Simulation summary

## Cu2CdSnTe4 (I-42m), uniaxial [110] strain of +3%
r2SCAN meta-GGA results
lattice constant a: 6.352 Å
lattice constant c: 12.14 Å
density: 5.890 g/cm³
mean distance to the nearest neighbour: 2.653 Å
shortest distance from Te to its first shell of neighbours: 2.588 Å
longest distance from Te to its first shell of neighbours: 2.865 Å
experimental value: unstrained Cu2CdSnTe4 (I-42m): a = 6.2 Å; unstrained Cu2CdSnTe4 (stannite, I-42m): density 6.127 g/cm³ (300 K, X-ray)